InB5P3As3 (space group Cm) by r2SCAN meta-GGA => atomic volume 15 A^3/atom
Sr2Ir (space group Fm-3m) by DFT (PBEsol) => atomic volume 30 A^3/atom
Pt4Ag3Sn (space group I4/mmm), +2.4% biaxial strain in the (110) plane by PET-OMAD-S (machine-learned potential) => atomic volume 16 A^3/atom
D0a MoNi3, -2.4% (010) biaxial strain by HSE06 hybrid DFT => atomic volume 11 A^3/atom [observed: unstrained MoNi3 (Pmmn): volume 11.90 Å³/atom (diffraction)]
Hf4Zr2FeAs2 (space group Amm2), -1% uniaxial strain along [010] by MACE-MPA-0 (machine-learned potential) => atomic volume 19 A^3/atom
HgWO4 (space group C2/c) by DFT (PBEsol) => atomic volume 14 A^3/atom [observed: volume 13.47 Å³/atom (295 K, diffraction)]
Pb2FeNbO6 (space group Fm-3m) by MS2 (remark: not the ground state; doubtful) => atomic volume 12 A^3/atom
Ti3Co2Cu2 (space group I4/mmm), 3 GPa by DFT (PBEsol) => atomic volume 13 A^3/atom
WBi2 (space group I4/mcm) by rev-vdW-DF2 => atomic volume 25 A^3/atom
Co4GeSi (space group P4/mmm) by r2SCAN meta-GGA => atomic volume 13 A^3/atom
RbBe4P3 (space group R-3m) by MACE-MPA-0 (machine-learned potential) => atomic volume 16 A^3/atom
RbCuWO4 (space group I-4), +1.5% (001) biaxial strain by HSE06 hybrid DFT => atomic volume 20 A^3/atom
CoNiV4Se8 (space group P-1), 5 GPa by PET-OMAD-S (machine-learned potential) => atomic volume 15 A^3/atom
pyrite-type GeO2 by HSE06 hybrid DFT => atomic volume 9 A^3/atom [observed: GeO2 (P42/mnm): volume 9.23 Å³/atom (diffraction)]
InAl3As3Bi (space group Amm2) by GFN1-xTB (tight binding) => atomic volume 26 A^3/atom
C16H24Cl2N2O4 (space group P-1), -1% (001) biaxial strain by HSE06+D3 => atomic volume 9 A^3/atom [observed: unstrained C16H24Cl2N2O4 (P-1): volume 8.71 Å³/atom (100 K, diffraction)]
Ba3SiS (space group Imma) by DFT (PBEsol) => atomic volume 39 A^3/atom
Ba2SrCaP2O (space group Immm) by DFT (PBEsol) => atomic volume 26 A^3/atom
CsH5P2O8 (space group P-1), +3% (100) biaxial strain by PET-OMat-S+D3(BJ) (machine-learned potential) => atomic volume 13 A^3/atom [observed: unstrained CsH5P2O8 (P-1): volume 12.22 Å³/atom (diffraction)]
Sn3Pb3STe5 (space group Cm), -1.6% (001) biaxial strain by HSE06 hybrid DFT => atomic volume 32 A^3/atom
Ag6SeO6 (space group R-3), -1% (11-20) biaxial strain by DFT (PBEsol) => atomic volume 13 A^3/atom
Ba2CuAgSb2 (space group P-6m2), uniaxial [11-20] strain of -1% by N12 => atomic volume 29 A^3/atom
Y4HfSi3O14 (space group R-3m) by SevenNet-0+D3(BJ) (machine-learned potential) => atomic volume 11 A^3/atom
C28H22O2S4 (space group P2_1/c), 4 GPa by r2SCAN+D3(BJ) => atomic volume 9 A^3/atom [observed: C28H22O2S4 (P21/c) at ambient pressure: volume 10.96 Å³/atom (173 K, diffraction)]